DFT results

* SrTi4O8 (R-3m), Y substituting for Sr, 1 in 4: HISS+SOC density of electronic states g(E) within roughly 0.4 eV on either side of the Fermi level 0.187 states/eV per atom
* YTi2Ir2 (I4/mmm): SevenNet-l3i5 (machine-learned potential) (remark: doubtful: it relaxed to a cell whose proportions differ from the given one's by over 8%) K0 134 GPa
* Ti2Co5Ag3 (P3m1): PBEsol density of electronic states g(E) within roughly 0.4 eV on either side of the Fermi level 1.030 states/eV per atom, spin polarisation near the Fermi level -45.56 %, maximum site-projected spin moment 1.702 μB
* Fe2CoPd8 (C2/m): MACE-MPA-0 (machine-learned potential) atomic volume 14.6 A^3/atom
* InGa3N2As2 (Pm), Sn substituting for As (next to 3 Ga and 1 In), 1 in 8: LDA density of electronic states g(E) within roughly 0.4 eV on either side of the Fermi level 0.147 states/eV per atom
* ordered In0.375Ga0.5Al0.125N (Pm): HSE06 calculated widest band gap in the vicinity of the Fermi level 1.942 eV, calculated energy gap between occupied and unoccupied states 1.942 eV
* ytterbium tantalate (YbTaO4) (P2/c), (010) surface plane, 5.3 Å film: r2SCAN γ_surf 0.75 J/m²
* ordered Sn0.125Ge0.75Si0.125 (R3m), neutral Sn interstitial (Sn(i)), 32-atom cell: r2SCAN density of electronic states g(E) within roughly 0.4 eV on either side of the Fermi level 0.127 states/eV per atom
* TaPd6Cu5, (010) slab, about 12 Å thick ({110} on the underlying tetragonal axes), with Ni for the outermost Cu: HSE06 density of electronic states g(E) within roughly 0.2 eV on either side of the Fermi level 0.243 states/eV per atom, spin polarisation near the Fermi level -3.09 %, maximum site-projected spin moment 1.043 μB
* SiO2 (P6322), Na substituting for Si, 1 in 12: SCAN+rVV10 (remark: doubtful: it includes the strain energy of another functional's geometry) substitution energy 11.63 eV
* ZrSSe(010) (Pnma), 3.8 Å film: PET-MAD-S 1.6 (machine-learned potential) γ_surf 0.51 J/m²
* Ba2LaAg6, (10-10) slab, about 7 Å thick ({11-20} on the underlying hexagonal axes), with Au for the outermost Ag: HISS (remark: doubtful) density of electronic states g(E) within roughly 0.2 eV on either side of the Fermi level 0.559 states/eV per atom
* BaNiSnGe2(100) (I4mm), 6.9 Å film: r2SCAN γ_surf 0.70 J/m²
* Ag3Cu4 (I4/mmm): mBEEF density of electronic states g(E) within roughly 0.4 eV on either side of the Fermi level 0.277 states/eV per atom
* Fr2BiF6, (10-11) slab, about 8 Å thick (on the ordered crystal's own axes): r2SCAN calculated band gap 0.00 eV
* magnesium telluride (MgTe) (Pmmn), (010) surface plane, 14.0 Å film: BLYP electron affinity (EA) 2.92 eV
* BaCd (Pmma): r2SCAN K0 22 GPa
* strontium hexafluorogermanate (SrGeF6) (R-3), neutral F interstitial (F(i)), 32-atom cell: PBEsol largest host-atom relaxation distance 1.669 Å
* Pb2Cd5Te7 (P1), neutral Te monovacancy (V(Te)) (site 7 of 7), 28-atom cell, from the pure elements: rev-vdW-DF2 (remark: doubtful: it includes the strain energy of another functional's geometry) energy of formation 1.86 eV
* Cu2HgBr3I (P1), neutral Br-on-I antisite defect (Br(I)), 35-atom cell: HSE06 calculated widest band gap in the vicinity of the Fermi level 1.563 eV, calculated energy gap between occupied and unoccupied states 1.563 eV
* Sc2CoSiGe(010) (C2/m), 7.9 Å film: r²SCAN+rVV10 density of electronic states g(E) within roughly 0.2 eV on either side of the Fermi level 0.847 states/eV per atom
* Cu2CdSiS4 (Pmn2_1), Ga-on-Si substitution (Ga(Si)), 1 in 4: r2SCAN lattice parameter a 7.609 Å, b 6.487 Å, cell parameter along the c axis 6.264 Å, doped-site bond distance d_avg, averaged over the 4 nearest neighbours 2.270 Å, ΔV_atom/V_atom 1.109 %
* Pb5SnS6 (P2/m): LDA (remark: doubtful: the gap is so narrow that the bands may be crossed or inverted) calculated minimum direct band gap 0.063 eV
* Co3PtPd (R3m): r2SCAN elastic stiffness c13 127.8 GPa, elastic stiffness c33 378.6 GPa, elastic stiffness c44 68.99 GPa, maximum site-projected spin moment 2.108 μB, VRH Poisson's ratio 0.315, polycrystalline longitudinal sound velocity 5.229 km/s
* La3CdO4 (Pm-3m), P-on-O substitution (P(O)) (next to 6 La), 25% P: PBEsol density of electronic states g(E) within roughly 0.4 eV on either side of the Fermi level 0.353 states/eV per atom
* Ti7C3N4 (R-3m): AM05 density of electronic states g(E) within roughly 0.4 eV on either side of the Fermi level 0.331 states/eV per atom
* barium vanadium sulfide (BaVS3) (C222_1), (110) surface plane, 5.7 Å film: r2SCAN γ_surf 0.29 J/m²
* ordered LaIn0.25Ga0.75(11-20) (R-3m), 10.6 Å film: r2SCAN (remark: doubtful: the cells may differ in a second way, such as a distortion that only some of them made, so their differences needn't come from the stated change) γ_surf 0.86 J/m²
* roquesite (copper indium sulfide): PBE0-1/3 atomic volume 21.4 A^3/atom [experimental value: volume = 21.20 Å³/atom (diffraction)]
* Ce4Rh12Si (Im-3m): HSEsol density of electronic states g(E) within roughly 0.4 eV on either side of the Fermi level 0.665 states/eV per atom
* SrLaY2Co (P2/m), Zr-on-La substitution (Zr(La)), 1 in 6: r²SCAN+SOC (remark: doubtful: it includes the strain energy of another functional's geometry) substitution energy 0.55 eV
* BaV2CoO8(10-10) (P-3), 8.9 Å film: LDA (remark: doubtful) electron affinity (EA) 7.10 eV